Computed values

HSEsol gives trigonal InGa₂Al₃Sb₆ (space group P3m1, #156) (at 3 GPa) a theoretical band gap of 0.96 eV.

r2SCAN meta-GGA predicts that rhombohedral BaBiAsB₂O₇ (space group R3, #146) has a theoretical band gap of 3.78 eV.

HSE06 hybrid DFT predicts that c-titanium disulfide has a theoretical band gap of 0.25 eV. Experimentally, TiS2 (P-3m1) has a band gap of 0.3 eV (give or take 0.1, an indirect gap, at an unstated temperature, by angle-resolved photoemission, on a nearly stoichiometric sample).

HSE06 hybrid DFT predicts that CdHg2Zn2Te5 (space group Imm2) has a theoretical band gap of 0.91 eV.

DD-RSH-CAM predicts that orthorhombic MgZn₃STeSe₂ (space group Pmm2, #25) has a theoretical band gap of 2.47 eV.

DFT-LDA gives rhombohedral ZIS (+1.5% biaxial strain in the (0001) plane) a theoretical band gap of 0.19 eV. Experimentally, unstrained ZnIn2S4 (R3m) has a band gap of 2.99 eV (single crystal, 91 K, optical absorption).

HSE06+D3 gives β-GaSe (space group P63/mmc) (-1.5% uniaxial strain along [1-100]) a theoretical band gap of 2.05 eV. Experiment gives unstrained GaSe (P63/mmc) a band gap of 2.0 eV.

HSE06+D3(BJ) gives monoclinic SbGaSe₂Te (space group Cm, #8) (remark: doubtful: it relaxed to a cell whose proportions differ from the given one's by over 8%) a theoretical band gap of 0.03 eV.

HSE06 hybrid DFT gives tetragonal Be₂SnSiAs₄ (space group I4̄, #82) a theoretical band gap of 1.31 eV.

HISS gives CuYGe (space group P63mc) (on the lattice of CuYSn) a theoretical band gap of 0.00 eV.

MS-B86bl predicts that Y3GaSe2 (space group Immm) (-2% biaxial strain in the (001) plane) has a theoretical band gap of 0.00 eV.

HSE06 hybrid DFT gives tetragonal YTaAs (space group I4/mmm, #139) (+2.25% biaxial strain in the (001) plane, other dimensions held) a theoretical band gap of 0.00 eV.

DFT-LDA predicts that tetragonal Ti₂NiAu (space group P4mm, #99) (+2.4% biaxial strain in the (100) plane) has a theoretical band gap of 0.00 eV.

r2SCAN meta-GGA predicts that rhombohedral GaAl₇N₄P₄ (space group R3m, #160) has a theoretical band gap of 0.00 eV.

HSE06 hybrid DFT gives AuGeAs2 (space group C2/m) (+1.5% biaxial strain in the (010) plane, other dimensions held) a theoretical band gap of 0.00 eV.

DD-RSH-CAM predicts that orthorhombic Ca₃MgO₄ (space group Cmmm, #65) (-0.8% uniaxial strain along [001]) has a theoretical band gap of 7.38 eV.

HSE06 hybrid DFT gives monoclinic cobalt diarsenide (+0.5% uniaxial strain along [010]) a theoretical band gap of 0.27 eV. In the lab, unstrained CoAs2 (P21/c) shows a band gap of 0.35 eV (thermal gap, approximate).

PBEsol+SOC predicts that rhombohedral NaRhF₆ (space group R3̄, #148) has a theoretical band gap of 0.00 eV.

vdW-DF3-opt1 predicts that tetragonal aluminum monoxycarbide (Al₂CO) (space group I4̄2d, #122) has a theoretical band gap of 1.86 eV.

HISS predicts that trigonal Zr₂WS₂Se₄ (space group P3m1, #156) has a theoretical band gap of 0.00 eV.

HSE06 hybrid DFT predicts that Pb2GeSSe5 (space group P3m1) (on the lattice of Sn2GeSSe5) has a theoretical band gap of 0.00 eV.

HSE06 hybrid DFT predicts that hexagonal LaZnCd (space group P6₃/mmc, #194) has a theoretical band gap of 0.00 eV.

HSE06 hybrid DFT predicts that GaAl3N3As (space group R3m) has a theoretical band gap of 0.00 eV.

HSE06 hybrid DFT predicts that tetragonal Ti₂N₂O (space group I4/mmm, #139) (on the lattice of Hf2N2O) has a theoretical band gap of 1.82 eV.

DFT (PBEsol) gives orthorhombic Na₂MgZnSbAs (space group Pmm2, #25) a theoretical band gap of 0.21 eV.

WC gives tetragonal ordered Cd₀.₂₅Zn₀.₇₅O (space group P4̄m2, #115) (-1% uniaxial strain along [001]) a theoretical band gap of 0.21 eV. Measurements on Cd0.25Zn0.75O (alloy, P63mc) find a band gap of 2.46 eV (film, near-band-edge luminescence).

HSE06+D3(BJ) predicts that trigonal TiMo₃S₄Te₄ (space group P3m1, #156) (-0.5% uniaxial strain along [11-20]) has a theoretical band gap of 0.00 eV.

DFT (PBEsol) gives trigonal Mg₂SrS₃ (space group P3̄m1, #164) a theoretical band gap of 2.40 eV.

r2SCAN+rVV10 predicts that rhombohedral CuGePS (space group R3m, #160) (+3.38% shear strain between [1-100] and [11-20]) has a theoretical band gap of 0.00 eV.

PBE0 gives zinc-blende CdSe (space group F-43m) (+3% uniaxial strain along [110]) a theoretical band gap of 2.04 eV. Measurements on unstrained CdSe (zincblende, F-43m) find a band gap of 1.7 eV (300 K).

HSE06 hybrid DFT predicts that cubic ordered Sc₀.₇₅In₀.₂₅N (space group Pm3̄m, #221) has a theoretical band gap of 1.44 eV.

WC gives cubic thallium tantalum selenide (Tl₃TaSe₄) (space group I4̄3m, #217) a theoretical band gap of 1.96 eV.